DFT results

Task: estimate the evGW0@r2SCAN result for SnSi2 (space group I-4m2) (+1% biaxial strain in the (001) plane).
Answer: calculated band gap 0.68 eV

Task: estimate the HSE06+D3(BJ) result for monoclinic As2Se3 (space group P21/c) (under biaxial strain of +2.25% in the (010) plane, other dimensions fixed).
Answer: calculated band gap 2.14 eV
Experimentally, unstrained As2Se3 (P21/c) has an optical gap of 2.1 eV (crystalline, absorption energy).

Task: estimate the LDA (VWN) result for In2AlP2As (space group P3m1) ((0001)-plane biaxial strain: -3%).
Answer: calculated band gap 0.80 eV

Q: What does PBEsol+DMFT give for Ti3Bi2 (space group R-3m)?
A: The calculated band gap is 0.00 eV.

Q: What does HSE06 give for NbTi5C6 (space group P-3m1) (+1.5% uniaxial strain along [0001])?
A: The calculated band gap is 0.00 eV.

Q: What does PBEsol give for CdSiP2 (space group I-42d)?
A: The calculated band gap is 1.24 eV.
Measurements on it find a band gap of 2.2 eV.

Task: estimate the optB88-vdW result for V6CN5 (space group Amm2) (on the lattice of Ta6CN5).
Answer: calculated band gap 0.00 eV

Q: What does rVV10 give for Cd3GeI8 (space group R-3m)?
A: The calculated band gap is 1.51 eV.

Q: What does r2SCAN+D3(BJ)-ATM give for AuAgCl6 (space group R-3) ((0001)-plane biaxial strain: -0.5%)?
A: The calculated band gap is 0.46 eV.

Task: estimate the DD-RSH-CAM result for LiHfPtIn (space group F-43m) (in the unit cell of LiHfPtAl).
Answer: calculated band gap 1.46 eV

Task: estimate the r2SCAN50 result for cubic CaGeO3 perovskite.
Answer: calculated band gap 7.17 eV

Q: What does SCAN give for BaIrH6 (space group R-3m)?
A: The calculated band gap is 0.00 eV.